Simulation summary

formula & space group & system & experimental value & functional & remark & result \\
\hline
BAlAsBi & R3m & - & - & GGA-PBEsol & - & elastic constant C33 165.5 GPa; elastic constant C44 36.27 GPa \\
FeNiTi2O6 & R3 & +1% biaxial strain in the (0001) plane & - & GGA-PBE & - & lattice constant a 5.142 Å; lattice constant c 13.77 Å; density 4.838 g/cm³; mean distance to the nearest neighbour 1.938 Å; shortest distance from Ni to its first shell of neighbours 2.076 Å; longest distance from Ni to its first shell of neighbours 2.132 Å \\
Sc$_{2}$Ge$_{2}$Se$_{5}$ & - & ultrathin sheet, -1% in-plane biaxial strain & - & PET-OMAD-S (machine-learned potential) & - & energy relative to the unstrained cell 1.342 meV/atom; mean in-plane stress, positive in tension -1.506 N/m \\
MoNb$_{2}$TaC$_{3}$ & R3m & - & - & GGA-PBE & - & density 9.716 g/cm³; mean distance to the nearest neighbour 2.175 Å; lattice constant a 3.132 Å; lattice constant c 30.11 Å; mean distance from the Mo site to its 3 nearest neighbours 2.106 Å \\
WSnS$_{3}$Se & P3m1 & - & - & rev-vdW-DF2 & - & volume 21.3 Å³ per atom \\
zinc blende GaAs & F$\bar{4}$3m & - & shear modulus 48.7 GPa, Young's modulus 120 GPa (zincblende), C11 120 GPa, C12 54 GPa, C44 59.52 GPa (single crystal, 298 K) & GGA-PBEsol & - & shear modulus (Hill average) 43.26 GPa; Young's modulus (Hill average) 107.5 GPa; elastic constant C11 109.8 GPa; elastic constant C12 49.59 GPa; elastic constant C44 55.17 GPa \\
Al$_{3}$Cu & I4/mmm & - & - & GGA-PBE & - & density of states within about 0.2 eV of the Fermi level 0.339 states/eV per atom; mean Fermi velocity 12.79 10⁵ m/s \\
GeSiCSn & Pmn21 & -3% uniaxial strain along [100] & - & GGA-PBEsol & - & longest distance from Si to its first shell of neighbours 1.860 Å; mean transverse strain 0.499 % \\
AlY$_{2}$BN$_{4}$ & Cm & - & - & PBE0@PBE & - & calculated band gap 3.60 eV \\
27R-SiC & - & - & volume 10.34 Å³/atom (27-layer polytype, diffraction) & GGA-PBEsol & - & volume 10.3 Å³ per atom \\
Sn2ZrPtS4Se4 & - & sheet, +0.75% uniaxial strain in its plane, at right angles to a shortest lattice vector & - & GGA-PBEsol & - & electron affinity 5.29 eV \\
AuCsTe & Pmma & (001) plane strained biaxially by -3.6% & - & GGA-PBEsol & doubtful & mean electronic relative permittivity 7.564; long-wavelength refractive index (mean over directions) 2.750 \\
Bi$_{2}$InAgO$_{7}$ & I$\bar{4}$m2 & 2.5 GPa & - & GGA-PBEsol & - & density of states within about 0.4 eV of the Fermi level 0.196 states/eV per atom \\
BiSbGa$_{2}$Te$_{6}$ & - & ultrathin sheet, +1.5% in-plane biaxial strain & - & HSE06@PBE & doubtful & ionization potential 5.32 eV \\
SnCd$_{2}$GeAs$_{4}$ & P1 & - & - & LAK & doubtful: it includes the strain energy of another functional's geometry & energy of formation -0.12 eV per atom \\
Heusler AlFe$_{2}$V & - & - & - & MACE-MPA-0 (machine-learned potential) & - & shear modulus (Hill average) 129.1 GPa; Young's modulus (Hill average) 324.0 GPa; elastic constant C11 363.2 GPa; elastic constant C12 148.6 GPa; elastic constant C44 146.1 GPa; Poisson's ratio (Hill average) 0.255 \\
Cd3ZnS3Se & Pm & +2.25% uniaxial strain along [010] & - & LDA & - & calculated band gap 1.24 eV \\
Sn$_{2}$Hf$_{4}$SiGeO$_{16}$ & Pmmm & under uniaxial strain of +0.5% in the [010] direction & - & GGA-PBE & - & calculated band gap 1.89 eV \\
InSbS$_{4}$ & Cmmm & at the lattice parameters of InSbSe$_{4}$ & - & GGA-PBEsol & doubtful & density of states within about 0.2 eV of the Fermi level 0.550 states/eV per atom \\
InNiCu$_{2}$ & F$\bar{4}$3m & - & - & PET-OMat-S (machine-learned potential) & - & volume 13.8 Å³ per atom \\
Fe$_{4}$ZrSr & F$\bar{4}$3m & 16 GPa & - & r²SCAN & - & net moment 1.23 μB per atom \\
Ni$_{3}$Fe$_{8}$Si$_{5}$ & Pm$\bar{3}$m & - & - & GGA-PBE & - & net moment 0.43 μB per atom \\
Mg$_{2}$CdO$_{3}$ & P3m1 & - & - & GGA-PBEsol & - & density 4.350 g/cm³; mean distance to the nearest neighbour 2.017 Å; lattice constant a 3.319 Å; lattice constant c 16.73 Å; mean distance from the Mg site to its 4 nearest neighbours 2.004 Å \\
Co$_{2}$Fe & P$\bar{3}$m1 & - & - & PET-OMat-S (machine-learned potential) & - & energy of formation 0.04 eV per atom \\